DFT results

Q: What does transition-state theory on r²SCAN+rVV10 give for the reaction [C8H10N]* + HfCp(NMe2)3 → NMe2* + [C8H10N]Hf(C5H5)(NMe2)2* (HfCp(NMe2)3 = (cyclopentadienyl)tris(dimethylamido)hafnium) at a full inhibitor layer of N,N-dimethylaniline (bound by PhNMe2 → C8H10N* + ½ H2; 1.9 per nm²) on Ru (0001), bare (1.57 nm² periodic slab, gas held at 10 Pa) (remark: not checked against measurements; from a constrained structure, not a true saddle; the final products' energy is unknown; with estimated vibrations)?
A: The log10 of the site-normalized net reaction rate in s⁻¹ at 150 °C, with competing channels neglected is -55.2, the log10 of the site-normalized net reaction rate in s⁻¹ at 250 °C, with competing channels neglected is -46.0 and the log10 of the site-normalized net reaction rate in s⁻¹ at 350 °C, with competing channels neglected is -39.7.

Q: What does r²SCAN on r²SCAN+rVV10 geometries give for one HF molecule in fluorosilicate glass (SiOF) with 7% F (modelled as Si36F8O68) (at one cell's lowest site, centred 2.76 Å from the nearest atom of the undisturbed glass, closest contact H to O 1.72 Å) (remark: not checked against measurements; the glass is a bond-switching model)?
A: The E(host + dissolved gas) − E(host) − E(free gas) is -0.39 eV.

Task: estimate the ωB97M-V/SMD//B3LYP-D4 with no outer waters result for [MoO2Cl2(OH)]2- in aqueous media (trigonal bipyramidal, doublet).
Answer: intrinsic atomic orbital (IAO) charge of the Mo atom 1.56 e, mean q_IAO per Cl ligand -0.65 e, IAO fragment charge of the hydroxido ligand -0.57 e, mean IAO charge per oxido ligand -0.84 e, highest IAO charge on any H atom 0.375 e and N_α − N_β on Mo 0.86

Experiment gives Pt7Cu (Fm-3m) a = 7.789 Å (diffraction).
Task: estimate the DFT (r2SCAN) result for Pt7Cu (Fm-3m).
Answer: lattice constant a 7.808 angstrom

Task: estimate the CCSD(T)//ωB97X-D3(BJ) result for the OH⁻ + BCl fragmentation channel in DEA to gaseous BCl(OH) (remark: not checked against measurements).
Answer: thermochemical onset at 0 K 2.70 eV

Task: estimate the DD-RSH-CAM result for the point defect Ni_{i} in rutile TiO2 (remark: a lower state may be missing; a further charge may be stable; this method missed its lab check).
Answer: highest stable defect charge state 4 e and minimum stable charge state 0.00 e

Task: estimate the r²SCAN + one-dimensional multiphonon theory with HSE06 coupling result for the point defect Ag_{Ge} in Ge-I (total spin moment of 0 μB in the +1 charge state and 1 μB in the 0 charge state) (remark: the spin is unsure; the carrier changes its orbital on the way; depends on the cell's size; from an extrapolated curve; such values missed their lab check badly, and real capture can be far faster).
Answer: σ_p(T = 300 K) for direct multiphonon capture of a hole at a defect of charge 0 5.7e-14 cm²

Task: estimate the r²SCAN+rVV10//rev-vdW-DF2 result for the reaction MoCp2* + O* → Mo(Cp)* + cyclo[CH(O)CHCHCHCH]* on Mo(321) (remark: this method puts whole depositions too far uphill).
Answer: reaction energy for separately adsorbed reactants and products 1.56 eV

Task: estimate the DFT (r2SCAN) result for MgO (Fm-3m) (shear plane (111), shear direction [-1-12], remaining stresses zero).
Answer: initial shear modulus 124 GPa

Q: What does PW6B95-D3(BJ)//ωB97X-D3(BJ) give for vapor-phase ligand exchange between MoO2Br2 and SiH3N(CH3)2 giving MoO2(N(CH3)2)Br and SiH3Br (remark: not checked against measurements)?
A: The enthalpy change of the reaction at 298 K is -23.8 kJ mol⁻¹.

Q: What does CCSD(T)//ωB97X-D3(BJ) give for the ionizing collision of an electron with a free NbO molecule yielding Nb + O⁺ + 2e (remark: not checked against measurements; some of this molecule's thresholds have a large triples correction)?
A: The thermochemical onset at 0 K is 21.25 eV.

Q: What does ωB97X-D3(BJ) give for gaseous PH2(SMe) (name: (methanethiolato)phosphine)?
A: The ZPE correction is 1.568 eV, the lowest harmonic vibrational frequency is 178 cm⁻¹ and the highest harmonic frequency ω_max is 3165 cm⁻¹.

Q: What does HSE06//r²SCAN+rVV10 give for the reaction Cl(surface) + HF(g) → F(surface) + HCl(g) on silicon (100)-(2×1) with a single chlorine on each dimer atom, after 0.8 Cl per nm² are replaced by fluorine (periodic surface cell, 1.18 nm² in area) (remark: r2SCAN+rVV10 missed its lab check on metals)?
A: The mean reaction energy between zero coverage and this coverage is -0.21 eV.

Task: estimate the rev-vdW-DF2 with HSE06 band edges result for the point defect S_{O} in bixbyite In2O3 (each chemical potential set to the energy per atom of the pure element) (remark: not checked against measurements).
Answer: formation energy for E_F in the middle of the band gap 2.89 eV and equilibrium charge state for a mid-gap Fermi level 2 e

Task: estimate the rev-vdW-DF2 result for the reaction AlHBr2* → AlBr2* + H* on Al-terminated γ-TiAl(110) (remark: this method missed its lab check).
Answer: activation energy from the adsorbed reactant 0.12 eV and transition-state energy referenced to the vapor-phase reactant -1.98 eV

Task: estimate the hybrid DFT (HSE06) result for the point defect H_{i} in zinc-blende Si0.5Ge0.5 (chemically ordered alloy, total spin moment of 1 μ_B in the 0 charge state and 0 μ_B in the -1 charge state) (remark: one charge is never the lowest (negative U)).
Answer: configuration-coordinate difference ΔQ between the q = 0 and q = -1 equilibrium geometries 1.75 amu^½ Å and largest single-atom relaxation between charge states 0 and -1 0.16 angstrom